Computed values

In4P2AsSb (space group P3m1) by DFT (PBEsol) -> average volume per atom 28.3 Å^3/atom
AgSnGaF6 (space group P312), under 5 GPa by HSE06+BSE -> EB of the lowest-lying direct exciton 1.428 eV, BSE refractive index at 589 nm 1.869
beryllium selenide (space group P4/nmm), uniaxial strain ∥ [100]: -0.5% by PBEsol+D3 -> theoretical electronic band gap 4.16 eV; vs experiment: unstrained BeSe (F-43m): band gap = 4.2 eV
RuPdO4 (space group Cmmm) by r²SCAN+rVV10 -> theoretical electronic band gap 0.00 eV
TiAgCu (space group I4mm), on the lattice of ZrAgCu by BEEF-vdW -> electronic density of states near the Fermi level (within about 0.2 eV) 0.656 states/eV per atom, ⟨vF⟩ 2.756 10⁵ m/s, electron spin polarization in an energy window around EF 34.52 %, largest local spin magnetic moment μ_spin 0.492 μB
Nb3CN2 (space group I4/mmm) by DFT (r2SCAN) -> theoretical density 8.043 g/cm3, average nearest-neighbor distance 2.163 Å, lattice constant a 3.138 Å, lattice parameter c 13.36 Å, average Nb-site bond length (6 nearest neighbors) 2.225 Å
CaFeOS (space group Cmc21), on the lattice of CaCoOS by MACE-MPA-0 (machine-learned potential) (remark: doubtful) -> highest zone-center phonon frequency of the computed cell 471.7 cm⁻¹
Y2ZnPt3 (space group R-3m) by DFT (PBEsol) -> enthalpy of formation -1.03 eV/atom
α-NaFeO2 (space group R-3m) by DFT (PBEsol) (remark: not the ground state) -> net spin moment 1.18 μB per atom; vs experiment: saturation moment per atom = 1.25 μB (in a saturating field, pulsed-field magnetization to 25 T)
Ta3C2 (space group P4/mbm) by hybrid DFT (HSE06) -> average volume per atom 11.9 Å^3/atom
Cs2HfI6 (space group Fm-3m) by DFT (PBEsol) -> lowest q = 0 optical phonon frequency ν_opt (minus sign if imaginary) 14.36 cm⁻¹
TaTi2Co9 (space group P-3m1) by EAM (force field) -> Voigt–Reuss–Hill shear modulus 63.64 GPa, Hill-averaged Young's modulus 169.9 GPa, highest zone-center phonon frequency of the computed cell 334.9 cm⁻¹, ν (Hill average) 0.335, longitudinal sound speed in the polycrystalline material 5.367 km s⁻¹, polycrystalline transverse sound velocity 2.675 km s⁻¹
Cd5S2Se3 (space group R3m), biaxially strained by +1% in the (0001) plane, cell otherwise fixed by DFT (PBEsol) -> theoretical minimum direct band gap 0.506 eV
CsScC2S6 (space group R-3) by DFT (PBEsol) -> me* 0.69 m₀
YNi3Zn2 (space group P6/mmm) by DFT (PBEsol) -> elastic constant C33 271.1 GPa, elastic constant C44 69.99 GPa, ν (Hill average) 0.281, longitudinal sound speed in the polycrystalline material 5.484 km s⁻¹, polycrystalline transverse sound velocity 3.027 km s⁻¹, Debye temperature from elastic constants 415.2 K
Ba2AlBiO6 (space group Fm-3m) by SevenNet-0 (machine-learned potential) -> K0 123 GPa
SrCd2GeSi (space group Fmm2) by hybrid DFT (HSE06) -> average volume per atom 23.4 Å^3/atom
NbGa3 (space group I4/mmm), uniaxial strain ∥ [001]: -0.8% by r²SCAN+rVV10 -> average volume per atom 15.5 Å^3/atom; vs experiment: unstrained NbGa3 (I4/mmm): volume = 15.69 Å³/atom (diffraction)
Ba6SnS8 (space group Fm-3m) by DFT (PBEsol) -> theoretical electronic band gap 0.94 eV
lanthanum zirconate (space group C2/m) by hybrid DFT (HSE06) -> theoretical electronic band gap 5.64 eV
LaIn2NC2 (space group P-3m1) by MACE-MPA-0 (machine-learned potential) -> average volume per atom 15.5 Å^3/atom
Al2Ir (space group C2/m), in the Al2Cu lattice by AM05 -> theoretical electronic band gap 0.00 eV
MnPd2PtO6 (space group Cmmm) by DFT (r2SCAN) -> average volume per atom 11.2 Å^3/atom
Ga5N4P (space group Imm2) by r²SCAN-L (remark: doubtful: it includes the strain energy of another functional's geometry) -> enthalpy of formation -0.46 eV/atom